First-principles data

Task: estimate the HSE06+D3 result for monoclinic TiSn₃S₈ in P2/m, no. 10.
Answer: calculated bandgap 1.19 eV

Q: What does HISS give for the (010) orthorhombic In₄GaP₄As surface in Imm2, no. 44 (d_slab = 6.2 Å)?
A: The calculated bandgap is 1.01 eV.

Task: estimate the HSE result for TaSn2 in P6222.
Answer: calculated bandgap 0.00 eV

Q: What does HSE give for the (110) tetragonal Sc₅Ir₄Ga surface in P4/mmm, no. 123 (d_slab = 9.1 Å)?
A: The calculated bandgap is 0.00 eV.

Q: What does HSE give for a (100) film of CaRuCuSi2 (about 8 Å thick, with La for the outermost Ca)?
A: The calculated bandgap is 0.00 eV.

Q: What does LDA give for hexagonal ScAuSi in P6̄m2, no. 187?
A: The calculated bandgap is 0.00 eV.

Task: estimate the HSE result for the (10-10) surface of IrRh2Pt in R-3m (7.8 Å film).
Answer: calculated bandgap 0.00 eV

Q: What does HSE give for the (11-20) surface of ZnMoN2 in P63mc (5.8 Å film)?
A: The calculated bandgap is 0.52 eV.

Task: estimate the HISS result for a free-standing 2D crystal of rhombohedral ScI₃ in R3̄, no. 148 (3L).
Answer: calculated bandgap 3.70 eV

Task: estimate the MS2 result for tetragonal K₂ZrCl₄Br₂ in I4/m, no. 87.
Answer: calculated bandgap 3.72 eV

Experimentally, bulk InSbSe3 (α, orthorhombic) has a band gap of 1.1 eV.
Q: What does rVV10 give for a free-standing 2D crystal of trigonal InSbSe₃ in P3m1, no. 156 (1-layer-thick film)?
A: The calculated bandgap is 0.67 eV.

Task: estimate the HSEsol result for tetragonal Ti₂PdCu₂ in P4/nmm, no. 129.
Answer: calculated bandgap 0.00 eV

Task: estimate the HSE result for RbNbO3 in R3m.
Answer: calculated bandgap 4.24 eV

When bulk FeGe2 (I4/mcm) is measured, the band gap is 0 eV (metallic, no gap).
Task: estimate the HSE result for the (100) surface of FeGe2 in I4/mcm (8.7 Å film).
Answer: calculated bandgap 0.00 eV

Task: estimate the sX-LDA result for trigonal PbCdSnS₃ in P3m1, no. 156.
Answer: calculated bandgap 0.63 eV

Q: What does HSE give for rhombohedral Ba₂IrGa in R3m, no. 160?
A: The calculated bandgap is 0.00 eV.

Q: What does HISS give for the (001) tetragonal CsLiI₂ surface in P4/nmm, no. 129 (d_slab = 10.5 Å)?
A: The calculated bandgap is 4.84 eV.

Task: estimate the LDA result for the (112̄0) trigonal Cu₂Al surface in P3̄m1, no. 164 (d_slab = 8.2 Å).
Answer: calculated bandgap 0.00 eV

Q: What does HISS+SOC give for the (001) monoclinic BaCuBSe₃ surface in C2/m, no. 12 (d_slab = 21.2 Å)?
A: The calculated bandgap is 2.14 eV.

Q: What does HSE give for a (100)-cut slab of Au₆AgIn₂ (around 9 Å in thickness)?
A: The calculated bandgap is 0.00 eV.

Q: What does HSEsol give for the (001) orthorhombic Nb₈Fe surface in Fmmm, no. 69 (d_slab = 20.5 Å)?
A: The calculated bandgap is 0.00 eV.

Q: What does r²SCAN give for the (001) surface of BaAg4As2 in P42/mnm (8.6 Å film)?
A: The calculated bandgap is 0.00 eV.

In experiments on bulk Ga2O3 (α, corundum, R-3c), the band gap is 5.1 eV.
Task: estimate the HSE result for the (112̄0) alpha-Ga₂O₃ surface (d_slab = 10.0 Å).
Answer: calculated bandgap 3.32 eV

Q: What does LDA give for orthorhombic Mg₂NbAs₃ in Cmc2₁, no. 36?
A: The calculated bandgap is 0.00 eV.

Q: What does r²SCAN give for tetragonal BaAg₂InSe₄ in I4̄2m, no. 121?
A: The calculated bandgap is 0.00 eV.

Task: estimate the HSEsol result for monoclinic In₈SeS₃ in Cm, no. 8.
Answer: calculated bandgap 0.00 eV

Q: What does HSE give for tetragonal CaAu₅Ga in I4̄m2, no. 119?
A: The calculated bandgap is 0.00 eV.

Q: What does HISS give for the (001) surface of SnGe2 in I41/amd (4.5 Å film, hydrogen-capped)?
A: The calculated bandgap is 3.31 eV.

Q: What does HSEsol give for monoclinic PbCdOCl₂ in P2₁/c, no. 14?
A: The calculated bandgap is 4.35 eV.

Q: What does HSE give for a (010) film of MoRuNi (about 8 Å thick (on the ordered crystal's own axes), with Co for the outermost Ni)?
A: The calculated bandgap is 0.00 eV.

Task: estimate the HISS result for rhombohedral CdHg₂Zn₂Se₅ in R3m, no. 160.
Answer: calculated bandgap 1.12 eV

Q: What does r²SCAN give for triclinic Rh₂Co₃Ru in P1̄, no. 2?
A: The calculated bandgap is 0.00 eV.